DFT results

MACE-MPA-0+D3(BJ) (machine-learned potential) run on antimony trisulfide (Sb2S3) (C2/m), +3% biaxial strain in the (001) plane, other dimensions held finished: energy relative to the unstrained structure = 9.105 meV/atom, mean in-plane normal stress in the tension-positive convention = 1.769 GPa
PET-OMAD-S (machine-learned potential) run on Nb2SiC (P4/mmm) finished: elastic modulus C44 = 51.91 GPa, Poisson's ratio (Voigt–Reuss–Hill average) = 0.311, polycrystalline longitudinal sound velocity = 6.936 km s⁻¹, shear sound speed (polycrystalline) = 3.635 km s⁻¹, θ_D from the mean sound velocity = 504.1 K
DFT-PBE run on K2Ag2GeSe4 (Fddd) finished: formation energy per atom = -0.64 eV/atom
rev-vdW-DF2 run on RhW (Pm-3m), on the lattice of WMo finished: calculated band gap = 0.00 eV [experiment: unstrained RhW (phase not stated): band gap 0 eV (a metal, no gap)]
DFT-r2SCAN run on In3Cu (Pm-3m) (remark: doubtful: it includes the strain energy of another functional's geometry) finished: ΔE (vs. C2/m phase) = 106.0 meV/atom
PET-OMAD-S (machine-learned potential) run on HgSiCSe, 2D slab, +6% biaxial strain in its plane finished: energy relative to the unstrained structure = 68.56 meV/atom, average in-plane stress (tensile positive) = 5.131 N/m
LDA (VWN) run on CuMnSb (I-4m2) finished: net spin moment = 0.00 μB/atom
PBE+D3(BJ) run on LiC (Immm) (remark: without LO-TO splitting) finished: highest phonon wavenumber at q = 0 (without LO–TO splitting) = 1872 1/cm [experiment: highest zone-centre phonon 1872 cm⁻¹ (powder, Raman at room temperature)]
vdW-DF run on CuLiH2 (P4/mmm) finished: DOS within ~0.2 eV of E_F = 0.127 states/eV per atom
LAK run on spinel manganese thiochromite (Fd-3m) (remark: not the ground state) finished: largest local spin magnetic moment μ_spin = 4.359 μB [experiment: ordered moment 4.7 μB (powder, for Mn, 4.2 K, neutron diffraction)]
DFT-PBE run on CdCo6P4 (P-6m2) finished: net spin moment = 0.00 μB/atom
DFT (LDA) run on MgCd3Zn3Se7 (R3m), +3% biaxial strain in the (0001) plane finished: directionally averaged hole effective mass (harmonic mean) = 0.618 mₑ, energy relative to the unstrained structure = 13.44 meV/atom, mean in-plane normal stress in the tension-positive convention = 2.809 GPa
DFT-PBEsol run on Nb2CN (P-3m1), -1% biaxial strain in the (0001) plane finished: lattice constant a = 2.983 Å, lattice parameter c = 5.461 Å, crystal density = 8.359 g cm⁻³, mean nearest-neighbor separation = 2.190 Å, shortest N–neighbor distance in the first coordination shell = 2.214 Å, longest N bond length in the first coordination shell = 2.214 Å
DFT-PBE run on GaTaP (P-62m) finished: DOS within ~0.2 eV of E_F = 0.461 states/eV per atom
PET-OMat-S (machine-learned potential) run on ordered Hf0.5Zr0.5N (P4/mmm) finished: formation energy per atom = -1.81 eV/atom
DFT-PBE run on FeSi-type osmium monosilicide, -2% biaxial strain in the (111) plane finished: mean atomic volume = 13.3 Å³ per atom [experiment: unstrained OsSi (P213): volume 13.22 Å³/atom (diffraction)]